DFT results

At the rSCAN level, Te in P3_121, #152 shows a volume of 36.2 Å³/atom. When Te (P3121) is measured, the volume is 34.00 Å³/atom (diffraction).
According to PBEsol, Cu2PdSn in P21/m (-1% biaxial strain in the (001) plane) has a volume of 14.4 Å³/atom.
According to PET-MAD-S 1.6 (machine-learned potential), RuOsAs4 in P2/m, #10 (+0.75% strain applied along the [001] axis) has a volume of 17.2 Å³/atom.
According to PBE, Ti2CGa MAX phase in P63/mmc has a volume of 13.8 Å³/atom.
At the SevenNet-0+D3(BJ) (machine-learned potential) level, HgLi2GeO4 in C222_1, #20 shows a volume of 12.8 Å³/atom.
At the GFN1-xTB (tight binding) level, GeBi4Te7 in P-3m1, #164 shows a volume of 28.9 Å³/atom.
According to LDA, K2CaC2O6 in R-3m (-3% biaxial strain in the (0001) plane) has a volume of 12.5 Å³/atom. Experiment gives unstrained K2CaC2O6 (R-3m) a volume of 13.80 Å³/atom (diffraction).
At the PBE level, Li4Sr in P63/mmc (-2.4% uniaxial strain along [0001]) shows a volume of 27.1 Å³/atom.